At the r2SCAN level, PdCu₂Mg₆ in P3̄m1, #164 shows a basal-plane ρe-ph at 300 K of 5.415 μΩ-cm, a phonon-limited resistivity along the c axis at 300 K of 6.638 μΩ-cm, a λ of 0.264 and an electron mean free path at 300 K of 18.75 nm.

According to SCAN+rVV10, LiInO2 in I-42d has a theoretical Eg of 2.02 eV. In the lab, LiInO2 (tetragonal, I41/amd) shows a band gap of 4.0 eV (powder, UV-vis diffuse reflectance).

According to PET-OMat-S (machine-learned potential), MgFe2O3 in C2/m (at 4.5 GPa) (remark: not the ground state; doubtful) has a maximum phonon frequency at Γ (simulation cell) of 527.7 1/cm.

At the PBEsol+D3(BJ) level, MgZn3Se2Te2 in C2 (remark: doubtful: it includes the strain energy of another functional's geometry) shows a ΔE_mix vs. I4̄2d Zn₂SeTe and I4̄2d Mg₂SeTe of 9.448 meV atom⁻¹.

At the HSE06 level, SnCu₂Te₃ in Imm2, #44 (+1% (010) biaxial strain) (remark: doubtful) shows a theoretical smallest valence-to-conduction band gap at the same k-point of 0.276 eV.

According to MACE-MPA-0 (machine-learned potential), AuTiHf in P4/nmm, #129 (remark: without LO-TO splitting) has an ω_max(Γ) of 264 1/cm.

At the SevenNet-l3i5 (machine-learned potential) level, Ni₃Fe in I4/mmm, #139 (cell parameters taken from FePd₃) shows a lowest zone-centre optic mode frequency (negative when imaginary) of 41.43 1/cm.

At the LDA level, SnCeMg in I4/mmm, #139 (+1% (100) biaxial strain) shows a magnetic moment per atom of 0.28 μ_B/atom.

At the PBEsol level, CuIr in R3̄m, #166 shows a B0 of 273 GPa.

According to LDA, CoPtO₂ in R3̄m, #166 has a density of electronic states g(E) within roughly 0.2 eV on either side of the Fermi level of 0.174 states/eV per atom and a mean Fermi speed of 5.971 10⁵ m/s.

According to LDA, NbN in Pm-3m (on the lattice of NbO) has a density of electronic states g(E) within roughly 0.2 eV on either side of the Fermi level of 0.778 states/eV per atom.

At the rVV10 level, MoNbS₃Se in P3m1, #156 shows a lowest zone-centre optic mode frequency (negative when imaginary) of 23.69 1/cm.

At the PBEsol level, Ti2AgPdGa2 in P-6m2 shows an ab-plane ρ × λ of 25.12 10⁻¹⁶ Ω m², a product of resistivity and electron mean free path along the c direction of 4.388 10⁻¹⁶ Ω m², a νH of 0.318, a polycrystalline longitudinal elastic wave velocity vl of 5.219 km/s, a transverse acoustic velocity vT in polycrystalline form of 2.698 km/s and a Debye characteristic temperature from elastic data of 362.0 K.

At the r2SCAN level, MnRh in Pmma (remark: doubtful: it relaxed to a cell whose proportions differ from the given one's by over 8%) shows a magnetic moment per atom of 0.00 μ_B/atom.

According to PBEsol, CuYOSe in P4/nmm, #129 has an electron effective mass of 0.23 mₑ.

At the HSEsol level, ZnCo₃C in Pm3̄m, #221 shows a magnetic moment per atom of 0.61 μ_B/atom.